Calculated properties

Crystal & Space group & Case & Method & Remark & Work function [eV] & experimental value \\
\hline
PtPdGe₂ & Pmn2₁, orthorhombic & (010)-oriented surface, t_film = 11.4 Å & DFT-r2SCAN & - & 4.7 & - \\
MnP-type nickel monosilicide & - & (100)-oriented surface, t_film = 10.2 Å & DFT-PBE & - & 4.7 & NiSi (Pnma): work function = 4.82 eV \\
tungsten ditelluride & Pmn2₁, orthorhombic & nanosheet, thickness of 2 layers & r2SCAN+rVV10 & - & 4.6 & WTe2 (Pmn21): work function = 4.9 eV ((001) face, laser ARPES) \\
Hf₂ZrCN₂ & P-3m1, trigonal & (10-10)-oriented surface, t_film = 8.4 Å & DFT-PBE & - & 3.8 & - \\
Au & I4/mmm & (001) surface, 10.1 Å film & DFT-PBEsol & - & 4.9 & Au (fcc, Fm-3m): work function = 5.47 eV (single crystal, (001) face) \\
Zr₂CN & R-3m, rhombohedral & (10-10)-oriented surface, t_film = 3.8 Å & DFT-r2SCAN & - & 2.4 & - \\
ZrTiN & Pmn2₁, orthorhombic & (100)-oriented surface, t_film = 7.8 Å & DFT-PBE & - & 3.0 & - \\
Mg₂PdZn & P4/mmm, tetragonal & (110)-oriented surface, t_film = 9.1 Å & revPBE & - & 3.4 & - \\
yttrium monosulfide & - & thin film exposing the (001) face, thickness: approx. 11 Å & DFT-PBEsol & - & 2.5 & - \\
CoNi₂Si₆ & P-3m1, trigonal & (10-10)-oriented surface, t_film = 9.9 Å & revPBE & - & 4.5 & - \\
BiSb3S3Te3 & - & Mg substituting for Sb (site 2 of 3) in a sheet, 1 in 6 & LAK & doubtful & 5.5 & - \\
InAsS4 & P2/m & sheet, 1 layer & PBE+D3(BJ) & - & 6.1 & - \\
Ni₂CuSn & Cmcm, orthorhombic & (001)-oriented surface, t_film = 8.6 Å & DFT-PBE & - & 4.7 & - \\
NiAs-type nickel antimonide & - & (10-10)-oriented surface, t_film = 3.4 Å & DFT-PBE & - & 4.9 & - \\
PdTa₂S₄Se₂ & Cm, monoclinic & nanosheet, 1 monolayer & r2SCAN+rVV10 & doubtful & 5.4 & - \\
ZrPtS₂Se₂ & - & Cl atom occupying a Se lattice site (next to 1 Pt and 2 Zr) in a sheet, 12.5% Cl doping & DFT-PBEsol & doubtful & 5.9 & - \\